DFT results

crystal & space group & case & method & remark & result & measured \\
\hline
HfZrCr3Mo & R3m & - & GGA-PBEsol & - & compression modulus 200 GPa & - \\
Ag2HgSiSe4 & I-42m & - & r2SCAN meta-GGA & without LO-TO splitting & highest optical phonon frequency at Γ 404 cm-1 & - \\
Zn2Cd2SeTe3 & Amm2 & - & N12-SX & - & calculated smallest direct gap 1.378 eV & - \\
Sr2PbSnO6 & P21/c & - & MS1 & - & calculated band-gap energy 1.50 eV & - \\
Sr3Y2Ag2O5Se2 & I4/mmm & - & GGA-PBEsol & - & formation energy -2.35 eV atom⁻¹ & - \\
BiO2 & C2/c & -0.8% axial strain in the [100] direction & r2SCAN meta-GGA & - & cell volume per atom 14.2 Å^3/atom & unstrained BiO2 (C2/c): volume = 13.98 Å³/atom (diffraction) \\
LaRh2NiB & P4/mmm & - & MACE-MPA-0 (machine-learned potential) & - & second-order elastic constant C44 27.46 GPa; Poisson's ratio (Hill) 0.359; aggregate compressional wave velocity VP 4.671 km/s; aggregate shear-wave velocity VS 2.189 km/s; Debye characteristic temperature from elastic data 296.3 K & - \\
KNaIn2I4 & P2/m & - & DD-r2SCANH & - & calculated band-gap energy 3.78 eV & - \\
TaNiCo4 & F-43m & - & MACE-MPA-0 (machine-learned potential) & - & G_VRH 93.69 GPa; VRH Young's modulus 250.2 GPa; second-order elastic constant C11 370.1 GPa; second-order elastic constant C12 194.4 GPa; second-order elastic constant C44 97.81 GPa; Γ-point frequency of the computational cell's topmost phonon branch 355.7 cm-1 & - \\
LiNbPtHg & F-43m & - & r2SCAN meta-GGA & - & direction-averaged hole mass mh (harmonic mean) 0.284 m_e & - \\
MnAu2Ga & Fm-3m & uniaxial [110] strain of +2.4%, laterally clamped & HSE06 hybrid DFT & - & density of states within about 0.2 eV of the Fermi energy 0.276 states/eV per atom; spin polarization around the Fermi energy -15.69 %; highest spin magnetic moment among all atomic sites 4.529 Bohr magnetons; E_strained − E_unstrained 3.821 meV per atom; σ_uniaxial (tensile > 0) 3.017 GPa & - \\
HfPd5 & Cmmm & - & PBEsol+SOC & - & density of states within about 0.2 eV of the Fermi energy 0.453 states/eV per atom & - \\
LaRuNAs & P4/nmm & - & HSE06 hybrid DFT & - & cell volume per atom 17.1 Å^3/atom & - \\
SrCaSb2O4Cl2 & Amm2 & - & DFT-LDA & doubtful & average electron effective mass 0.68 m_e & - \\
LaIn2HgSi & I4mm & - & r2SCAN meta-GGA & - & minimum optical phonon frequency ω_min at the Γ point (imaginary modes negative) 37.93 cm-1 & - \\
La2YCu3O6 & C2/m & - & GGA-PBEsol & - & G_VRH 29.18 GPa; VRH Young's modulus 80.75 GPa; Γ-point frequency of the computational cell's topmost phonon branch 660.3 cm-1; energy relative to the composition-weighted average of LaCuO2 and YCuO2 in their R-3m forms 7.951 meV per atom; Poisson's ratio (Hill) 0.384; aggregate compressional wave velocity VP 5.352 km/s & - \\
Ag3Tl2BiO6 & C2/m & biaxial ε∥ = +1.6%, (100) plane & LDA (VWN) & - & calculated band-gap energy 1.14 eV & - \\
MgGe2S2Se & Immm & - & LAK & doubtful & direction-averaged hole mass mh (harmonic mean) 0.161 m_e & - \\
TaNbNi4Al6 & I4/mmm & - & PET-OMat-S (machine-learned potential) & - & G_VRH 78.24 GPa; VRH Young's modulus 201.3 GPa; second-order elastic constant C11 256.0 GPa; second-order elastic constant C12 86.38 GPa; second-order elastic constant C13 133.4 GPa; second-order elastic constant C33 195.8 GPa & - \\
PtNiCuAl3 & P3m1 & -2.4% axial strain in the [1-100] direction & r2SCAN meta-GGA & - & electron-phonon coupling constant λ 0.346; 300 K electron mean free path 15.49 nm & - \\
Cd2OS & P3m1 & under 1.5 GPa & SevenNet-l3i5 (machine-learned potential) & - & minimum optical phonon frequency ω_min at the Γ point (imaginary modes negative) 40.93 cm-1 & - \\
ZrAuAl & P-6m2 & - & HSE06 hybrid DFT & - & second-order elastic constant C33 198.3 GPa; second-order elastic constant C44 90.71 GPa; Γ-point frequency of the computational cell's topmost phonon branch 335.3 cm-1; Poisson's ratio (Hill) 0.251; aggregate compressional wave velocity VP 5.112 km/s; aggregate shear-wave velocity VS 2.948 km/s & - \\
Na2Pt2P2SO7 & Cm & - & WC & - & formation energy -1.47 eV atom⁻¹ & - \\
rock-salt GaN & Fm-3m & - & HSE06+BSE & - & refractive index at 589 nm including excitonic effects 2.817 & GaN (wurtzite, P63mc): refractive index = 2.3 (infrared) \\
K2CaZn2Te4 & C2/m & - & MACE-MPA-0 (machine-learned potential) & - & compression modulus 18 GPa & - \\
Cu3ZnAl2 & P4/mmm & - & HSE06 hybrid DFT & - & density of states within about 0.2 eV of the Fermi energy 0.165 states/eV per atom & - \\
MoNi2Al & P4/mmm & +1.5% shear strain between [110] and [001] & GGA-PBEsol & - & density of states within about 0.2 eV of the Fermi energy 0.768 states/eV per atom; ⟨vF⟩ 3.861 10⁵ m/s; E_strained − E_unstrained 1.346 meV per atom; σ_shear 2.367 GPa & - \\
PdNb2S4Se2 & C2/m & - & r2SCAN+D3(BJ) & - & cell volume per atom 20.1 Å^3/atom & - \\
In2GaAs3 & P3m1 & - & HSE06 hybrid DFT & doubtful: it includes the strain energy of another functional's geometry & formation energy -0.38 eV atom⁻¹ & - \\
MgZnO2 & P-4m2 & at 4.5 GPa & rigid-ion Morse (force field) & - & cell volume per atom 11.5 Å^3/atom & - \\
GaAl4P4Bi & R3m & - & PET-OMat-S (machine-learned potential) & - & compression modulus 67 GPa & - \\
CdHg3Zn2S6 & P3m1 & - & PET-MAD-S 1.6 (machine-learned potential) & - & formation energy -0.56 eV atom⁻¹ & - \\